{"formula": "CsHSO4", "sg": "P21", "xc": "an optimally tuned hybrid (PBE-based)", "tuned SR EXX fraction [%]": 41.9, "spatial spread of the Wannier orbital on which the hybrid functional is tuned [Å²]": 2.86}
{"formula": "LiZrAsS", "sg": "R3m", "xc": "HSE06", "calculated direct gap Eg^dir [eV]": 1.55, "crystallographic density Dx [g/cc]": 4.38, "energy relative to competing phases [meV/atom]": 105}
{"formula": "RuP4", "sg": "C2221", "xc": "r2SCAN+rVV10", "calculated band-gap energy [eV]": 0.9, "observed": "RuP4 (r, CdP4 type, P21/c): band gap = 0.38 eV (powder, 300 to 500 K, thermal gap, twice the resistivity activation energy, resistivity vs temperature)"}
{"formula": "cubic LaCu₂In", "sg": "Fm-3m", "case": "nonmagnetic calculation", "xc": "PBE", "V/N [Å^3/atom]": 21, "observed": "LaCu2In (Fm-3m): volume = 20.04 Å³/atom (diffraction)"}
{"formula": "tetragonal Li₆Cd₃As₄", "sg": "P-42m", "xc": "r2SCAN", "formation energy [eV per atom]": -0.5}
{"formula": "tetragonal Li₂MnH₄", "sg": "I4/mmm", "xc": "r2SCAN", "crystallographic density Dx [g/cc]": 1.89, "cohesive energy [eV per atom]": 2.48}
{"formula": "cubic Sc₃Hf", "sg": "Pm-3m", "xc": "PBE", "formation energy [eV per atom]": 0.1}
{"formula": "cubic Cs₂KScF₆", "sg": "Fm-3m", "xc": "r2SCAN", "V/N [Å^3/atom]": 19}
{"formula": "trigonal CrTiBr₆", "sg": "P-31c", "xc": "r2SCAN+rVV10", "V/N [Å^3/atom]": 28}
{"formula": "monoclinic Ti₂N₂IF", "sg": "P2₁/m", "xc": "r2SCAN+rVV10", "G-modulus [GPa]": 38, "Young's modulus of elasticity [GPa]": 91}
{"formula": "CrCoP", "sg": "Pnma", "xc": "r2SCAN", "crystallographic density Dx [g/cc]": 6.84, "energy relative to competing phases [meV/atom]": -124, "cohesive energy [eV per atom]": 4.42, "DOS(EF) [per eV per atom]": 0.68}
{"formula": "stannite Cu₂FeSnS₄", "xc": "r2SCAN+rVV10", "V/N [Å^3/atom]": 19, "observed": "volume = 19.91 Å³/atom (diffraction)"}
{"formula": "monoclinic NaGa₂H₇", "sg": "P2₁/c", "xc": "r2SCAN", "formation energy [eV per atom]": 0.0}
{"formula": "HfTa3O6", "sg": "R-3", "xc": "r2SCAN", "formation energy [eV per atom]": -2.9}
{"formula": "orthorhombic CrNiAs", "sg": "Pnma", "xc": "PBE", "formation energy [eV per atom]": -0.2}
{"formula": "MgInGaTe4", "sg": "I-4", "xc": "r2SCAN", "magnetic moment [μB per atom]": 0.0}